[DFT (r2SCAN)] Ca2V2O7 in C2/m: volume = 14.7 Å³/atom
[DFT (r2SCAN)] AlYN₂ in P3₁21, trigonal: volume = 13.1 Å³/atom
[hybrid DFT (HSE06)] Zn2In2RhVO9 in C2/m: volume = 12.2 Å³/atom
[DFT (r2SCAN)] Ti₄C₃ in Cmmm, orthorhombic: volume = 11.6 Å³/atom
[r2SCAN+rVV10] Cs4Li2WNiAs4 in I222: volume = 27.3 Å³/atom
[r2SCAN+U] CsCoGe2O6 in P-31m: volume = 15.0 Å³/atom
[hybrid DFT (HSE06)] Mg₃As₂I₁₂ in P2, monoclinic: volume = 40.8 Å³/atom
[DFT (r2SCAN)] coesite (SiO₂): volume = 11.4 Å³/atom [experiment: volume = 11.39 Å³/atom (diffraction)]
[DFT (r2SCAN)] Tm3O4F in C2/m: volume = 14.0 Å³/atom
[DFT (r2SCAN)] Ta₂Zr₃Hf₂ZnO₁₆ in P-1, triclinic: volume = 10.9 Å³/atom
[HSEsol] Ga₂Hg₃Cu₂S₂Cl₆ in P-1, triclinic: volume = 27.8 Å³/atom
[hybrid DFT (HSE06)] BeAsP in Pna2₁, orthorhombic: volume = 17.8 Å³/atom